Calculated properties

- NbRuCoGa in F-43m, no. 216: PBEsol elastic constant C12 209.9 GPa, elastic constant C44 104.4 GPa, largest spin moment on one atom 0.816 μB, Poisson's ratio (Hill average) 0.372, longitudinal speed of sound in a polycrystal 5.684 km/s, transverse speed of sound in a polycrystal 2.566 km/s
- FeMnAl$_2$ in P4/mmm, no. 123: PBEsol elastic constant C12 99.37 GPa, elastic constant C13 130.0 GPa, elastic constant C33 230.5 GPa, elastic constant C44 142.1 GPa, largest spin moment on one atom 2.205 μB, Poisson's ratio (Hill average) 0.241
- CrFe$_2$Al in F-43m, no. 216: r2SCAN elastic constant C12 91.91 GPa, elastic constant C44 118.9 GPa, largest spin moment on one atom 2.764 μB, Poisson's ratio (Hill average) 0.235, longitudinal speed of sound in a polycrystal 5.896 km/s, transverse speed of sound in a polycrystal 3.469 km/s
- MnPtZn$_2$ in I4/mmm, no. 139, at p = 3 GPa: PBEsol elastic constant C12 118.7 GPa, elastic constant C13 157.5 GPa, elastic constant C33 188.1 GPa, elastic constant C44 108.3 GPa, largest spin moment on one atom 3.469 μB, Poisson's ratio (Hill average) 0.331
- MnB2 in P6/mmm, on the lattice of NbB2: r2SCAN elastic constant C12 83.20 GPa, elastic constant C13 -38.60 GPa, elastic constant C33 99.48 GPa, elastic constant C44 36.51 GPa, largest spin moment on one atom 3.535 μB, Poisson's ratio (Hill average) 0.096; vs lab value: unstrained MnB2 (P6/mmm): ordered moment 2.6 μB (powder, for Mn, neutron diffraction)
- TiNiCo$_2$ in P4/mmm, no. 123, at the lattice parameters of TiRhCo$_2$: PBEsol elastic constant C12 126.2 GPa, elastic constant C13 121.0 GPa, elastic constant C33 225.2 GPa, elastic constant C44 122.4 GPa, largest spin moment on one atom 1.001 μB, Poisson's ratio (Hill average) 0.266
- CoCuP in F-43m, no. 216, at the lattice parameters of CoCuAs: r2SCAN elastic constant C12 77.40 GPa, elastic constant C44 62.73 GPa, largest spin moment on one atom 1.481 μB, Poisson's ratio (Hill average) 0.278, longitudinal speed of sound in a polycrystal 5.557 km/s, transverse speed of sound in a polycrystal 3.080 km/s
- ScIrCoSn in F-43m, no. 216: r2SCAN elastic constant C12 128.2 GPa, elastic constant C44 97.45 GPa, largest spin moment on one atom 1.399 μB, Poisson's ratio (Hill average) 0.300, longitudinal speed of sound in a polycrystal 4.933 km/s, transverse speed of sound in a polycrystal 2.636 km/s
- MnCuCoAl in F-43m, no. 216: PBEsol elastic constant C12 152.6 GPa, elastic constant C44 131.9 GPa, largest spin moment on one atom 3.029 μB, Poisson's ratio (Hill average) 0.334, longitudinal speed of sound in a polycrystal 5.850 km/s, transverse speed of sound in a polycrystal 2.919 km/s
- rhombohedral KDyTe2 in R-3m, #166: PBEsol elastic constant C12 15.84 GPa, elastic constant C13 19.40 GPa, elastic constant C33 45.05 GPa, elastic constant C44 19.50 GPa, largest spin moment on one atom 4.752 μB, Poisson's ratio (Hill average) 0.268
- MoMnNi$_2$ in I4/mmm, no. 139: PBEsol elastic constant C12 203.2 GPa, elastic constant C13 195.5 GPa, elastic constant C33 356.7 GPa, elastic constant C44 157.9 GPa, largest spin moment on one atom 1.956 μB, Poisson's ratio (Hill average) 0.305
- MnZn2 in P4/mmm: PBEsol (remark: not the ground state) elastic constant C12 11.57 GPa, elastic constant C13 65.37 GPa, elastic constant C33 163.1 GPa, elastic constant C44 67.90 GPa, largest spin moment on one atom 2.792 μB, Poisson's ratio (Hill average) 0.289
- AgZn$_5$ in P-62m, no. 189: LDA (remark: doubtful) elastic constant C12 78.15 GPa
- MnRhAgSn in F-43m: r2SCAN elastic constant C12 130.1 GPa, elastic constant C44 69.86 GPa, largest spin moment on one atom 4.203 μB, Poisson's ratio (Hill average) 0.401
- MnPd2Co in I4/mmm: PBEsol elastic constant C12 149.0 GPa, elastic constant C13 145.4 GPa, elastic constant C33 262.8 GPa, elastic constant C44 111.5 GPa, largest spin moment on one atom 3.620 μB, Poisson's ratio (Hill average) 0.299
- MgMnRhPt in F-43m: PBEsol elastic constant C12 129.4 GPa, elastic constant C44 105.3 GPa, largest spin moment on one atom 3.613 μB, Poisson's ratio (Hill average) 0.295, longitudinal speed of sound in a polycrystal 4.886 km/s, transverse speed of sound in a polycrystal 2.633 km/s
- ScIrCoGe in F-43m, on the lattice of ScIrCoSn: PBEsol elastic constant C12 89.47 GPa, elastic constant C44 38.05 GPa, largest spin moment on one atom 1.040 μB, Poisson's ratio (Hill average) 0.356, longitudinal speed of sound in a polycrystal 4.002 km/s, transverse speed of sound in a polycrystal 1.893 km/s
- CrRuIr2 in P4/mmm, on the lattice of NbRuIr2: PBEsol elastic constant C12 128.4 GPa, elastic constant C13 123.3 GPa, elastic constant C33 367.5 GPa, elastic constant C44 202.8 GPa, largest spin moment on one atom 1.677 μB, Poisson's ratio (Hill average) 0.181
- Mn$_2$AlPt in P4/mmm, no. 123: r2SCAN (remark: not the ground state) elastic constant C12 143.4 GPa, elastic constant C13 102.2 GPa, elastic constant C33 240.1 GPa, elastic constant C44 109.5 GPa, largest spin moment on one atom 3.797 μB, Poisson's ratio (Hill average) 0.284
- MnFeGe$_2$ in P4/mmm, no. 123: PBEsol elastic constant C12 176.5 GPa, elastic constant C13 137.6 GPa, elastic constant C33 313.7 GPa, elastic constant C44 35.68 GPa, largest spin moment on one atom 0.836 μB, Poisson's ratio (Hill average) 0.375
- UIrSb in F-43m, no. 216: PBEsol elastic constant C12 109.4 GPa, elastic constant C44 33.40 GPa, largest spin moment on one atom 1.774 μB, Poisson's ratio (Hill average) 0.373, longitudinal speed of sound in a polycrystal 3.862 km/s, transverse speed of sound in a polycrystal 1.740 km/s
- HfPdMn in I4mm, no. 107: PBEsol (remark: not the ground state) elastic constant C12 132.2 GPa, elastic constant C13 120.5 GPa, elastic constant C33 206.8 GPa, elastic constant C44 78.23 GPa, largest spin moment on one atom 3.243 μB, Poisson's ratio (Hill average) 0.330
- Cr$_2$CdC in R3m, no. 160: r2SCAN elastic constant C12 90.89 GPa, elastic constant C13 55.07 GPa, elastic constant C33 247.2 GPa, elastic constant C44 49.23 GPa, largest spin moment on one atom 1.777 μB, Poisson's ratio (Hill average) 0.277
- NpSe in Pm-3m: PBEsol elastic constant C12 64.40 GPa, elastic constant C44 53.28 GPa, largest spin moment on one atom 4.242 μB, Poisson's ratio (Hill average) 0.276, longitudinal speed of sound in a polycrystal 3.585 km/s, transverse speed of sound in a polycrystal 1.996 km/s; vs lab value: NpSe (Fm-3m): ordered moment 1.3 μB (for Np)
- HfZrRuCo in F-43m: r2SCAN elastic constant C12 113.8 GPa, elastic constant C44 73.51 GPa, largest spin moment on one atom 1.452 μB, Poisson's ratio (Hill average) 0.302, longitudinal speed of sound in a polycrystal 5.041 km/s, transverse speed of sound in a polycrystal 2.684 km/s
- TiCo3 in Pm-3m, on the lattice of ZrCo3: r2SCAN (remark: doubtful) elastic constant C12 85.91 GPa, elastic constant C44 100.7 GPa, largest spin moment on one atom 1.414 μB, Poisson's ratio (Hill average) 0.285, longitudinal speed of sound in a polycrystal 4.696 km/s, transverse speed of sound in a polycrystal 2.574 km/s
- TiMnCoGa in F-43m, no. 216: LDA elastic constant C12 169.4 GPa, elastic constant C44 124.9 GPa, largest spin moment on one atom 0.795 μB, magnetocrystalline anisotropy (positive for an easy axis) 0.000 meV/atom, magnetocrystalline anisotropy per volume (positive for an easy axis) 0.000 MJ/m³, orbital moment of the most magnetic element 0.047 μB
- Sc$_2$CoGa in P4/mmm, no. 123: PBEsol elastic constant C12 68.50 GPa, elastic constant C13 82.76 GPa, elastic constant C33 121.4 GPa, elastic constant C44 65.48 GPa, largest spin moment on one atom 0.733 μB, Poisson's ratio (Hill average) 0.289
- FeGa in Pm-3m, no. 221: PBEsol elastic constant C12 166.9 GPa, elastic constant C44 137.6 GPa, largest spin moment on one atom 0.718 μB, Poisson's ratio (Hill average) 0.301, longitudinal speed of sound in a polycrystal 5.996 km/s, transverse speed of sound in a polycrystal 3.198 km/s
- Co2TaAl in P4/mmm, on the lattice of Ti2TaAl: r2SCAN elastic constant C12 14.41 GPa, elastic constant C13 7.35 GPa, elastic constant C33 100.1 GPa, elastic constant C44 40.05 GPa, largest spin moment on one atom 1.435 μB, Poisson's ratio (Hill average) 0.090; vs lab value: unstrained Co2TaAl (Fm-3m): ordered moment 0.75 μB (for Co)
- TiNiGe in P-6m2, no. 187, at the lattice parameters of TiIrGe: r2SCAN elastic constant C12 73.06 GPa, elastic constant C13 58.49 GPa, elastic constant C33 190.7 GPa, elastic constant C44 56.26 GPa, Poisson's ratio (Hill average) 0.262, longitudinal speed of sound in a polycrystal 5.299 km/s
- TiRhCoPb in F-43m, no. 216: r2SCAN (remark: not the ground state) elastic constant C12 144.7 GPa, elastic constant C44 74.45 GPa, largest spin moment on one atom 1.682 μB, Poisson's ratio (Hill average) 0.361, longitudinal speed of sound in a polycrystal 4.569 km/s, transverse speed of sound in a polycrystal 2.131 km/s